Calculated properties

| Compound | Space group | System | Theory | Remark | Result | experiment |
|---|---|---|---|---|---|---|
| MnHgS₂ | P3m1, No. 156 | on the lattice of CdMnS2 | DFT (PBEsol) | doubtful | density of states within about 0.2 eV of the Fermi level 0.047 states/eV per atom; spin polarisation near the Fermi level 20.25 % | - |
| Ru₂ScKO₆ | P4/mmm, No. 123 | - | DFT (PBE) | without LO-TO splitting | highest zone-center phonon 807 cm⁻¹ | - |
| ReTiSe₄ | P6̄m2, No. 187 | - | DFT (PBEsol) | doubtful: it includes the strain energy of another functional's geometry | formation energy -0.55 eV per atom | - |
| Ge₈SSe₇ | Pm, No. 6 | +2.4% uniaxial strain along [010] | rev-vdW-DF2 | - | lattice constant a 8.524 Å; lattice constant b 3.965 Å; lattice constant c 11.06 Å; density 5.180 g/cm³; mean distance to the nearest neighbour 2.554 Å; shortest distance from Se to its first shell of neighbours 2.569 Å | - |
| FePd₃ | C2/m, No. 12 | on the lattice of Ni3Fe | WC | - | density of states within about 0.2 eV of the Fermi level 1.010 states/eV per atom; mean Fermi velocity 3.636 10⁵ m/s; spin polarisation near the Fermi level -1.92 %; largest spin moment on one atom 2.477 μB | FePd3 (Pm-3m): ordered moment 3 μB (for Fe, a preliminary value, reduced to 0 K, by neutron diffraction, on an ordered as-cast sample) |
| V₃Zr₂N₅ | R3̄m, No. 166 | - | DFT (PBEsol) | - | largest spin moment on one atom 0.000 μB | - |
| GdPrNi7P4 | Pmn21 | - | PBE+U | - | lattice constant a 3.751 Å; lattice constant b 9.217 Å; lattice constant c 10.39 Å | - |
| TaO₂ | - | two-dimensional crystal | PET-OMAD-S (machine-learned potential) | - | lowest optical phonon at the zone centre (negative if imaginary) 361.9 cm⁻¹ | - |
| TaWS4 | P-3m1 | - | r2SCAN meta-GGA | doubtful: it includes the strain energy of another functional's geometry | formation energy -1.06 eV per atom | - |
| ZnBaOSe | Pm, No. 6 | -3% biaxial strain in the (001) plane | DFT (PBE) | - | calculated band gap 0.73 eV | - |
| Ge₃Si | P4̄m2, No. 115 | +1.5% uniaxial strain along [100], other dimensions held | GFN1-xTB (tight binding) | - | lowest optical phonon at the zone centre (negative if imaginary) 72.92 cm⁻¹ | - |
| NiPtCo₂Fe₂ | P4mm, No. 99 | -1.2% biaxial strain in the (001) plane | DFT (PBE) | - | volume 12.1 Å³ per atom | - |